According to PBEsol, AsNb3P2 in Cm (Cm order with 50% unlike pairs) has a formation energy of -0.98 eV per atom.
According to SevenNet-l3i5 (machine-learned potential), CdGeMgO6Sn in R3 has a frequency of the lowest Γ-point optical mode (negative values denote imaginary frequencies) of 120.9 cm-1.
According to PET-OMat-S (machine-learned potential), AlAsFeMn in P2_1 (+2% uniaxial strain along [100]) has an E_strain of 2.651 meV/atom and a stress along the uniaxial loading direction (positive for tension) of 3.145 GPa.
At the r2SCAN0 level, AsLi3 in Fm-3m shows a calculated Eg^dir of 4.320 eV.
According to r2SCAN+rVV10, FeLa2O6Ti in P4/mmm (at 5 GPa) (remark: doubtful) has a volume of 11.7 Å³ per atom.
At the MS2 level, B20 RuSi (-0.75% uniaxial strain along [001]) shows a calculated band gap of 0.33 eV. In experiments on unstrained RuSi (P213), the band gap is 0.26 eV (electrical transport).
According to PBEsol, CdHgSe2 in P-4m2 (remark: without LO-TO splitting) has a maximum zone-center phonon frequency (no LO-TO splitting) of 181 cm-1.
At the mBJ level, InN4Sc3 in P2_1/m shows a calculated Eg^dir of 1.841 eV.
At the GW (G0W0 from PBE) level, cubic AlLaO3 (-2.25% biaxial strain in the (001) plane, other dimensions held) shows a calculated Eg^dir of 4.679 eV. Experiment gives unstrained AlLaO3 (perovskite, R-3c) a band gap of 5.6 eV.
According to GFN1-xTB (tight binding), S2Zr in P2_1/c (-0.75% uniaxial strain along [001]) has a directionally averaged hole effective mass (harmonic mean) of 0.782 m_e, an E_strain of 0.152 meV/atom and a stress along the uniaxial loading direction (positive for tension) of -0.333 GPa.
At the PBEsol level, As4Si3 in P31c (-3.6% biaxial strain in the (0001) plane) shows a volume of 21.5 Å³ per atom.
According to SevenNet-0 (machine-learned potential), AuCuSn8 in C222 (+1% uniaxial strain along [010]) has a volume of 25.5 Å³ per atom.
At the r2SCAN level, WMoS2Se2 in P-6m2 shows a directionally averaged hole effective mass (harmonic mean) of 0.779 m_e.
According to rev-vdW-DF2, BiLiO2 in P4mm (remark: doubtful) has a directionally averaged hole effective mass (harmonic mean) of 0.861 m_e.
At the HSE06 level, a nanosheet of S2W shows a calculated band gap of 2.30 eV.
At the PBEsol level, CGeHfSn in Pmm2 shows an electronic DOS in a window of about ±0.2 eV centered on the Fermi energy of 0.511 states/eV per atom and a Fermi velocity averaged over the Fermi surface of 4.268 10⁵ m/s.
According to PBEsol, Ge5Pb3Sn2 in I-4m2 has a formation energy of 0.19 eV per atom.
At the PET-MAD-S 1.6 (machine-learned potential) level, hexagonal B2Ta shows a K0 of 250 GPa. In the lab, it shows a bulk modulus of 336.3 GPa (AlB2-type hexagonal, powder, equation of state from high-pressure X-ray diffraction).
According to PBE+D3(BJ), Al2NP in Pmn21 (remark: doubtful) has a CBM effective mass of 0.26 m_e.
At the PBEsol level, Al2B2N3P in P3m1 shows a CBM effective mass of 0.56 m_e.
At the PBE level, Mo2W5 in Fmmm (+0.75% biaxial strain in the (100) plane) shows a volume of 16.2 Å³ per atom.
According to HSE06@PBE, dolomite-type SrB2SnO6 in R-3 has a calculated Eg^dir of 6.253 eV.
At the PET-OMat-S (machine-learned potential) level, InAl2Sb2As in Imm2 shows a frequency of the lowest Γ-point optical mode (negative values denote imaginary frequencies) of 57.48 cm-1.
At the PET-OMAD-S (machine-learned potential) level, cubic O3SrTa shows a K0 of 189 GPa.